Computed values

DFT (PBEsol) run on NbN (P-62m) finished: V/N = 11.2 Å^3/atom [measured: NbN (Fm-3m): volume = 10.52 Å³/atom (diffraction)]
r2SCAN meta-GGA run on NbMo₂Pt (P4₂/mmc, no. 131) finished: heat of formation = -0.21 eV/atom
r2SCAN+D3(BJ) run on LiAg₃Cl₄ (Pm3̄m, no. 221) finished: V/N = 20.2 Å^3/atom
SevenNet-l3i5 (machine-learned potential) run on TaRuCo2 (P4/mmm) finished: Voigt–Reuss–Hill shear modulus = 45.92 GPa, Hill Young's modulus EH = 128.8 GPa, elastic constant C11 = 316.5 GPa, elastic constant C12 = 251.9 GPa, elastic constant C13 = 166.8 GPa, elastic constant C33 = 245.8 GPa
DFT (PBEsol) run on GaBSb₂ (P4̄m2, no. 115) (remark: without LO-TO splitting) finished: highest Γ-point phonon frequency = 515 cm⁻¹
DFT (PBEsol) run on Na2Te (Fm-3m) finished: lowest zone-center optical phonon frequency (negative if imaginary) = 139.0 cm⁻¹
DFT (PBEsol) run on Nb₃Ag (Pm3̄m, no. 221) finished: V/N = 17.3 Å^3/atom
DFT (PBEsol) run on ordered Sc₀.₂₅Ga₀.₅Al₀.₂₅N (Cmmm, no. 65) finished: V/N = 9.6 Å^3/atom
DFT (PBEsol) run on antifluorite sodium oxide finished: isotropic average of the lattice thermal conductivity tensor at 300 K = 8.166 W/m-K, mean phonon thermal conductivity κph at 300 K, excluding phonon-isotope scattering = 8.167 W/m-K
rSCAN run on rock salt lanthanum phosphide (Fm3̄m, no. 225), under 4 GPa finished: density of states N(E) averaged over approximately EF ± 0.2 eV = 0.054 states/eV per atom
DFT-LDA run on ordered Sc₀.₅Ga₀.₅N (P3m1, no. 156) finished: V/N = 12.5 Å^3/atom
r2SCAN+rVV10 run on ordered AgAl₀.₅In₀.₅Te₂ (I4̄, no. 82) (remark: doubtful: it includes the strain energy of another functional's geometry) finished: heat of formation = -0.36 eV/atom